A free-standing 2D crystal of As2Se3 (R-3m) (3-layer) was studied in DFT (PBEsol), where its ionization potential equals 5.13 eV. Within rev-vdW-DF2, the (100) surface of Sr2ZrSnO6 (P4/mbm) (11.6 Å film) is found to have an ionization potential of 6.19 eV. In experiments on WS2 (R3m), the ionisation energy is 5.74 eV (film, 1 layer). Within PBE+rVV10L, a sheet of 3R-WS2 (R3m) (3 layers) (remark: doubtful) is found to have an ionization potential of 5.24 eV. Within PBE+D3(BJ), the (100) surface of beta-Ga2O3 (17.9 Å slab) is found to have an ionization potential of 7.15 eV. The (11-20) surface of Al2PAs (R3m) (7.9 Å film) was studied in HSEsol, where its ionization potential equals 6.04 eV. The (001) surface of ZnP2 (P41212) (4.6 Å slab) was studied in HSE06@PBE, where its ionization potential equals 5.48 eV. Within DFT (PBEsol), the (110) surface of Sn2F3I (Cmcm) (4.1 Å slab) is found to have an ionization potential of 5.67 eV. The (010) surface of Zn3SSeTe (Cm) (4.1 Å slab) was studied in DFT-LDA, where its ionization potential equals 5.99 eV.